PtSnS2Se2, freestanding sheet, biaxial strain ε∥ = +2.4% by LDA (VWN) -> calculated Eg (direct) 1.342 eV
SnSi2O6 in No. 21, 2.5 GPa by PBE0@PBE -> calculated Eg (direct) 5.855 eV
ordered Ge1.5Si1.5N4 in No. 174, -3% equibiaxial strain in (0001), other strain components zero by LDA -> calculated Eg (direct) 3.626 eV
HfWO5 in Pmn21, -1% biaxial strain in the (010) plane by PBE0@PBE -> calculated Eg (direct) 3.065 eV
HgLiPO4 in No. 62 by PBEsol -> calculated Eg (direct) 1.569 eV
SnSi2GeO8 in No. 5, under uniaxial strain of +2.4% in the [010] direction by PBE -> calculated Eg (direct) 3.486 eV
magnesium silicon nitride in No. 156, +1.5% equibiaxial strain in (0001), other strain components zero by HSE06 -> calculated Eg (direct) 2.531 eV [expt.: MgSiN2 (Pna21): smallest direct gap 6.35 eV (film, optical transmittance)]
indium aluminum oxide (InAlO3) in No. 155, same cell size and shape as GaAlO3 by HSE06@PBE -> calculated Eg (direct) 5.791 eV
InGa3S4 in P3m1 by HSE06@PBE -> calculated Eg (direct) 2.019 eV
scandium orthoniobate in No. 4 by PBEsol+U -> calculated Eg (direct) 2.650 eV [expt.: ScNbO4 (monoclinic wolframite-type, P2/c): band gap 4.8 eV (powder, UV-vis diffuse reflectance)]
GeSb2STe3, sheet by HSE06 -> calculated Eg (direct) 0.744 eV
potassium indium pyrophosphate in No. 5 by HSE06@PBE -> calculated Eg (direct) 5.850 eV
Hf3Si3N8 in No. 174 by PBEsol -> calculated Eg (direct) 2.283 eV
YIn4N5 in I4/m, -0.75% biaxial strain in the (001) plane by LDA -> calculated Eg (direct) 0.836 eV
tin cadmium oxide (Sn3CdO4) in No. 12, +3.6% isotropic strain within the (001) plane by HSE06@PBE -> calculated Eg (direct) 1.952 eV
rutile-type silicon dioxide, 2 GPa by GW (G₀W₀@PBE) -> calculated Eg (direct) 7.985 eV [expt.: SiO2 (P42/mnm) at ambient pressure: optical gap 8.75 eV (single crystal, 290 K, optical absorption threshold)]
barium titanium lead oxide (Ba3Ti2PbO9) in No. 38, 16 GPa by PBEsol -> calculated Eg (direct) 2.393 eV
lithium silver oxide (Li7AgO4) in No. 215, same cell size and shape as NaLi7O4 by GW (G₀W₀@PBEsol) -> calculated Eg (direct) 4.473 eV
LaYS3 in P3m1, +1% uniaxial strain along [11-20], other dimensions held by GW (G₀W₀@PBE) -> calculated Eg (direct) 3.100 eV [expt.: unstrained LaYS3 (P21/m): band gap 2.0 eV (at an unstated temperature)]
ordered Ga0.5Al0.5N in No. 26 by HSE06 -> calculated Eg (direct) 4.328 eV
ordered Zr0.75Hf0.25O2 in No. 25, under uniaxial strain of +2% in the [001] direction by RPBE -> calculated Eg (direct) 4.275 eV
Al4AsP3 in P-43m by PBEsol -> calculated Eg (direct) 1.150 eV
GeSi5 in No. 44, 2 GPa by r2SCAN -> calculated Eg (direct) 1.230 eV
BiSbTe2 in No. 156, -2.4% isotropic strain within the (0001) plane by PBE+D3(BJ) (remark: doubtful: the gap is so narrow that the bands may be crossed or inverted) -> calculated Eg (direct) 0.019 eV
magnesium cadmium zinc selenide (MgCdZnSe3) in No. 156 by GW (G₀W₀@PBEsol) -> calculated Eg (direct) 1.846 eV
YScInN3 in P3m1, +1.6% biaxial strain in the (10-10) plane by PBE0 -> calculated Eg (direct) 3.810 eV
chalcopyrite NaPN2 in No. 122, -2.4% isotropic strain within the (001) plane by PBEsol -> calculated Eg (direct) 4.753 eV
ordered Zr0.5Hf0.5O2 in No. 4 by r²SCANh -> calculated Eg (direct) 5.188 eV
indium gallium nitride (InGa2N3) in No. 119, under uniaxial strain of +1% in the [001] direction by GW (G₀W₀@PBE) -> calculated Eg (direct) 1.409 eV
ordered Hf0.25Ti0.75O2 in No. 8, -1.5% equibiaxial strain in (100), other strain components zero by PW91 -> calculated Eg (direct) 2.982 eV
calcium lead zirconium oxide (Ca2PbZrO6) in No. 225, same cell size and shape as Sr2PbZrO6 by PBEsol -> calculated Eg (direct) 2.664 eV
MgY2Te4 in P-6m2 by RPBE -> calculated Eg (direct) 1.206 eV